Simulation summary

crystal & space group & system & functional & remark & result & lab value \\
\hline
As$_{2}$GeRb$_{2}$ & #72 & antimony substituting for arsenic, 1 out of 12 & DFT (LDA) & doubtful: it includes the strain energy of another functional's geometry & substitutional energy 0.4 eV & - \\
La3Pt3Ni & Imm2 & (100) surface, 10.1 Å film & HSE12s & - & E$_{vac}$ − E$_{F}$ 3.3 eV & - \\
Ir3Ni4 & I4/mmm & - & PET-OMat-S (machine-learned potential) & - & average volume per atom 12 A^3/atom & - \\
Pt3Cu2Al3 & P4mm & neutral Pt-on-Al antisite (next to 6 Al, 4 Cu and 2 Pt), 32-atom cell, from the pure elements & MACE-MPA-0 (machine-learned potential) & - & E$_{form}$ -0.9 eV & - \\
In6GaPAs6 & Cm & Sn substituting for As (site 2 of 6), 1 in 18 & MS-B86bl & doubtful: it includes the strain energy of another functional's geometry & substitutional energy 1.4 eV & - \\
Na5HCl4 & R-3m & - & DFT-r2SCAN & - & calculated lowest direct bandgap 4.994 eV & - \\
Se$_{10}$Sn$_{2}$Ti$_{2}$Zr & - & neutral tin vacancy in a sheet, 30-atom supercell & DFT (LDA) & doubtful & E$_{vac}$ − E$_{F}$ 5.7 eV & - \\
Ag$_{3}$In$_{2}$La & #194 & (10-10) surface, 4.1 Å thick film & DFT-r2SCAN & - & surface energy γ 0.9 J/m² & - \\
Rh$_{3}$SnSr$_{2}$ & #166 & lead substituting for tin, 1 out of 4 & DFT-r2SCAN & - & density of states within about 0.4 eV of the Fermi energy 0.587 states/eV per atom & - \\
La7BiSb2N2 & I4/mmm & - & HSEsol & - & density of states within about 0.4 eV of the Fermi energy 0.603 states/eV per atom & - \\
CuO$_{4}$W & #14 & tantalum substituting for tungsten, 1 out of 4 & DFT-r2SCAN & not the ground state & unit-cell edge length a 5.418 angstrom; lattice parameter b 4.635 angstrom; lattice parameter c 5.613 angstrom; average distance from the impurity site to the 6 nearest atoms 1.989 angstrom; atomic volume change ΔΩ/Ω$_{0}$ -0.648 % & - \\
RbK2H2F & I4/mmm & (100) surface, 7.9 Å film & HLE17 & - & ionization potential 4.4 eV & - \\
AsSTh & #129 & (1 0 0) surface, 4.0 Å thick film & r²SCAN+SOC & - & calculated energy band gap 0.0 eV & - \\
Ba$_{4}$Ga & #87 & neutral hydrogen at an interstitial site, 25-atom supercell & BLYP & - & density of states within about 0.4 eV of the Fermi energy 0.893 states/eV per atom & - \\
kaolinite Al$_{2}$H$_{4}$O$_{9}$Si$_{2}$ & - & two-dimensional (2D) nanosheet, 2-layer stack & r²SCAN+D3(BJ) & - & cleavage energy E$_{cl}$ 0.9 J/m² & - \\
Pt5S3Se5Te2 & P3m1 & Bi substituting for Se (site 5 of 5), 5% Bi & r²SCAN+D3(BJ) & - & density of states within about 0.4 eV of the Fermi energy 0.248 states/eV per atom & - \\
Cu3Nb2O8 & P-1 & F substituting for O (site 4 of 4), 1 in 16 & DFT-r2SCAN & not the ground state & calculated largest E$_{g}$ near the Fermi energy 1.156 eV; calculated electronic gap between occupied and empty levels 0.000 eV & Cu3Nb2O8 (P-1): band gap 2.5 eV (film, 145 nm, 295 K, UV-vis absorption edge) \\
AlInNi$_{2}$Pd$_{2}$Ti$_{2}$ & #115 & silver substituting for palladium, 1 out of 8 & HSEsol & - & density of states within about 0.4 eV of the Fermi energy 0.528 states/eV per atom & - \\
Pt$_{7}$Si$_{2}$Zn & #139 & - & MS-PBEl & - & density of states within about 0.4 eV of the Fermi energy 0.422 states/eV per atom & - \\
Nb$_{5}$TaW$_{2}$ & #139 & (1 0 0) surface, 6.9 Å thick film & DFT-PBEsol & - & E$_{vac}$ − E$_{F}$ 4.7 eV & - \\
Fe3Co2Pd & P4/mmm & (110) surface, 5.8 Å film & DFT-HSE06 & doubtful: it includes the strain energy of another functional's geometry & surface energy γ 2.1 J/m² & - \\
Ca$_{12}$O$_{4}$SiSn$_{3}$ & #123 & - & MACE-MPA-0 (machine-learned potential) & - & enthalpy of formation -1.7 eV per atom & - \\
Al$_{5}$InSb$_{6}$ & #6 & selenium substituting for antimony (site 6 of 6), 1 out of 12 & DFT (LDA) & - & substitutional energy 0.0 eV & - \\
SrHOI & P63mc & (11-20) surface, 4.2 Å film & DFT-HSE06 & - & CBM depth below vacuum 1.8 eV & - \\